Simulation summary

We ran HSE06 hybrid DFT on ZnPd2Fe (space group P4/mmm) and found that its net moment is 0.90 μB/atom.

We ran DFT (PBEsol) on CoRuBaO5 (space group C2/c) (remark: doubtful) and found that its density of states within about 0.4 eV of the Fermi level is 0.538 states/eV per atom, its spin polarisation near the Fermi level is -20.20 % and its largest spin moment on one atom is 2.175 μB.

We ran r2SCAN meta-GGA on the (101) face of Fe2EuP2 (space group I4/mmm) (10.6 Å thick film) (remark: doubtful) and found that its calculated band gap is 0.00 eV. As measured, bulk Fe2EuP2 (I4/mmm) has a band gap of 0 eV (metallic, no gap).

We ran BEEF-vdW on the (11-20) face of Ta2BaO6 (space group P-31m) (10.7 Å thick film) and found that its ionization energy is 7.39 eV.